First-principles data

With PBEsol, we obtain for ZnCdMg2O4 (No. 6) (remark: without LO-TO splitting) a top optical phonon of 583 cm⁻¹. Calculations on Hf2CN (No. 166) with r2SCAN yield a density of states within about 0.2 eV of the Fermi level of 0.207 states/eV per atom and a mean Fermi velocity of 9.717 10⁵ m/s. With rev-vdW-DF2, we obtain for Ge2Bi2Te5 (No. 160) a volume of 31.8 Å³ per atom. Calculations on Lu2MnS4 (Fd-3m) (+1.5% uniaxial strain along [110]) with PBEsol yield a largest spin moment on one atom of 4.225 μB, an energy relative to the unstrained cell of 1.077 meV/atom and a uniaxial stress, positive in tension of 1.076 GPa. With SevenNet-0 (machine-learned potential), we obtain for rutile GeO2 (No. 136) (-1% biaxial strain in the (001) plane) an energy relative to the unstrained cell of 1.813 meV/atom and a mean in-plane stress, positive in tension of -3.034 GPa. Calculations on C15 V2Zr (No. 227) (-3.6% biaxial strain in the (001) plane) with AM05 yield a volume of 15.8 Å³ per atom. In experiments on unstrained V2Zr (Fd-3m), the volume is 17.15 Å³/atom (diffraction). With r2SCAN+D3(BJ), we obtain for α-BeCl2 (+3.6% biaxial strain in the (001) plane) a lattice constant a of 5.365 Å, a lattice constant b of 10.09 Å, a lattice constant c of 5.187 Å, a density of 1.891 g/cm³, a mean distance to the nearest neighbour of 2.027 Å and a shortest distance from Cl to its first shell of neighbours of 2.027 Å. In experiments on BeCl2 (Ibam), a = 5.285, b = 9.807, c = 5.227 Å (diffraction, on the paper's own axes). In experiments on unstrained BeCl2 (orthorhombic, Ibam), the density is 1.9 g/cm³ (298 K). Calculations on a sheet of Sb2SeTe2 (+4.8% biaxial strain in its plane) with LDA yield a calculated band gap of 0.16 eV.